{"compound": "scandium copper indium oxide ScCu3In2O6", "space_group": "C2/m", "method": "MACE-MPA-0 (machine-learned potential)", "remark": "without LO-TO splitting", "ω_max(Γ) [cm⁻¹]": 630}
{"compound": "tetragonal platinum(II) sulfide", "system": "(001) biaxial strain, ε = -1%", "method": "SevenNet-0 (machine-learned potential)", "remark": "without LO-TO splitting", "ω_max(Γ) [cm⁻¹]": 382}
{"compound": "yttrium scandium gallium nitride YScGa2N4", "space_group": "R-3m", "method": "PET-MAD-S 1.6 (machine-learned potential)", "remark": "without LO-TO splitting", "ω_max(Γ) [cm⁻¹]": 674}
{"compound": "Ta-Nb compound TaNb", "space_group": "Cmmm", "system": "+2.25% shear, axes [010] and [001]", "method": "SevenNet-l3i5 (machine-learned potential)", "remark": "without LO-TO splitting", "ω_max(Γ) [cm⁻¹]": 186}
{"compound": "Ta2O5 (tantalum pentoxide)", "space_group": "Cmmm", "system": "uniaxially strained by +3% along [100]", "method": "RPBE", "remark": "without LO-TO splitting", "ω_max(Γ) [cm⁻¹]": 818}
{"compound": "tungsten molybdenum selenide WMoSe4", "space_group": "P-6m2", "system": "(0001) biaxial strain, ε = +2.4%", "method": "PET-OMAD-S+D3(BJ) (machine-learned potential)", "remark": "without LO-TO splitting", "ω_max(Γ) [cm⁻¹]": 347}
{"compound": "Ge2AlTaO6", "space_group": "P4/mmm", "method": "PBEsol", "remark": "without LO-TO splitting", "ω_max(Γ) [cm⁻¹]": 807}
{"compound": "tetradymite-type Sb2SeTe2", "space_group": "R-3m", "system": "(0001) biaxial strain, ε = -1.6%", "experiment": "unstrained Sb2SeTe2 (rhombohedral tetradymite-type, R-3m): highest zone-centre phonon 168 cm⁻¹ (300 K, polarised micro-Raman)", "method": "PET-OMat-S+D3(BJ) (machine-learned potential)", "remark": "without LO-TO splitting", "ω_max(Γ) [cm⁻¹]": 188}
{"compound": "hafnium nickel silicide HfNiSi", "space_group": "F-43m", "system": "(001) biaxial strain, ε = -2.25%", "method": "PW91", "remark": "without LO-TO splitting", "ω_max(Γ) [cm⁻¹]": 330}
{"compound": "HfNb2CN2", "space_group": "I4mm", "method": "MACE-MPA-0 (machine-learned potential)", "remark": "without LO-TO splitting", "ω_max(Γ) [cm⁻¹]": 573}
{"compound": "4H-silicon carbide", "system": "uniaxially strained by -1.6% along [0001]", "experiment": "unstrained SiC (3C (zinc blende), F-43m): highest zone-centre phonon 797.5 cm⁻¹ (292 K, FTIR reflectance)", "method": "PBEsol", "remark": "without LO-TO splitting", "ω_max(Γ) [cm⁻¹]": 928}
{"compound": "MoRu", "space_group": "P-6m2", "system": "-0.8% biaxial strain in the (0001) plane", "method": "PET-MAD-S 1.6 (machine-learned potential)", "remark": "without LO-TO splitting", "ω_max(Γ) [cm⁻¹]": 148}
{"compound": "magnesium cadmium tin oxide MgCdSn2O6", "space_group": "R3", "method": "PBE", "remark": "without LO-TO splitting", "ω_max(Γ) [cm⁻¹]": 589}
{"compound": "K3Sb (potassium antimonide)", "space_group": "Fm-3m", "system": "pressurized to 2 GPa", "method": "PET-OMat-S+D3(BJ) (machine-learned potential)", "remark": "without LO-TO splitting", "ω_max(Γ) [cm⁻¹]": 138}
{"compound": "tungsten molybdenum silicide W2MoSi6", "space_group": "C222", "system": "(001) biaxial strain, ε = -0.75%", "method": "PBEsol", "remark": "without LO-TO splitting", "ω_max(Γ) [cm⁻¹]": 422}
{"compound": "ZrTa2Nb2N5", "space_group": "I4/mmm", "method": "PET-OMAD-S (machine-learned potential)", "remark": "without LO-TO splitting", "ω_max(Γ) [cm⁻¹]": 628}
{"compound": "Na2GeO2", "space_group": "C2/c", "method": "PBE", "remark": "doubtful; without LO-TO splitting", "ω_max(Γ) [cm⁻¹]": 562}
{"compound": "Ti4S5TeSe2", "space_group": "Cm", "method": "PET-OMat-S (machine-learned potential)", "remark": "without LO-TO splitting", "ω_max(Γ) [cm⁻¹]": 346}
{"compound": "PbI2 (lead iodide)", "system": "2D sheet", "method": "PBE+D3(BJ)", "remark": "without LO-TO splitting", "ω_max(Γ) [cm⁻¹]": 126}
{"compound": "indium gold antimonide In5Au2Sb7", "space_group": "R3m", "method": "MACE-MPA-0 (machine-learned potential)", "remark": "without LO-TO splitting", "ω_max(Γ) [cm⁻¹]": 175}
{"compound": "HfTiO4 (hafnium titanate)", "space_group": "C2/m", "method": "PBEsol", "remark": "without LO-TO splitting", "ω_max(Γ) [cm⁻¹]": 803}
{"compound": "Zn2SSe", "space_group": "P3m1", "system": "pressurized to 1.5 GPa", "method": "PBEsol", "remark": "without LO-TO splitting", "ω_max(Γ) [cm⁻¹]": 311}
{"compound": "YSeH", "space_group": "P-6m2", "system": "+2.4% uniaxial strain along [11-20]", "method": "PBEsol", "remark": "without LO-TO splitting", "ω_max(Γ) [cm⁻¹]": 1110}
{"compound": "SiGe", "space_group": "Pmma", "system": "uniaxially strained by -1.6% along [001]", "experiment": "Si0.5Ge0.5 (diamond-type random alloy, Fd-3m): highest zone-centre phonon 490 cm⁻¹ (film, 300 K, Raman scattering)", "method": "Tersoff (force field)", "remark": "without LO-TO splitting", "ω_max(Γ) [cm⁻¹]": 516}